Task: estimate the r²SCAN result for Ba2InBSe5 (space group Pmc21).
Answer: E_f -1.36 eV per atom

Task: estimate the GGA-PBE result for monoclinic LiCrSi2O6 (space group C2/c).
Answer: net spin moment 0.00 Bohr magnetons per atom

Q: What does the Hubbard-I limit (on PBEsol, with multiplets scaled to measurement) give for GdPtP (space group P-6m2)?
A: The valence of the f ion in the Hubbard-I limit is 3 and the VB → f electron transfer energy in the Hubbard-I limit is 4.8 eV.

When TiFeCoSi (F-43m) is measured, the saturation moment per atom is 0.3108 μB (magnetometry).
Task: estimate the r²SCAN result for tetragonal TiFeCoSi (space group P4/nmm).
Answer: site magnetic moment (max.) 1.09 μB, μ_0M_s 0.25 T, absolute value of the spin polarization at E_F 100 % and ferromagnetic stabilization energy relative to the lowest competing magnetic order 36 meV per magnetic atom

Task: estimate the r²SCAN+U result for Li3Co2(PO4)(P2O7) (space group P1) (element: Li).
Answer: hull distance of the fully Li-depleted structure 90 meV atom⁻¹

Task: estimate the GGA-PBE result for WB2 (space group Pmmn).
Answer: shear modulus of elasticity 239.6 GPa and Young's modulus of elasticity 571 GPa

Task: estimate the HSEsol result for hexagonal K2NaSb (space group P63/mmc).
Answer: theoretical bandgap 0.97 eV

Q: What does r²SCAN give for hexagonal Ta3Re3BeSi2 (space group P-62m)?
A: The net spin moment is 0.00 Bohr magnetons per atom.

Q: What does r²SCAN give for triclinic ordered Na0.5Li0.5N3 (space group P-1)?
A: The volume is 12.3 Å³ per atom.

Task: estimate the r²SCAN result for orthorhombic HfNiSi (space group Pnma).
Answer: E_f -0.91 eV per atom

Q: What does r²SCAN give for rhombohedral Hf2Fe17 (space group R-3m)?
A: The E_f is -0.01 eV per atom.

Task: estimate the r²SCAN result for tetragonal GdCr2Si2 (space group I4/mmm).
Answer: theoretical density 6.12 g cm⁻³, cohesive energy per atom 4.61 eV per atom and N(E_F) 0.45 per eV per atom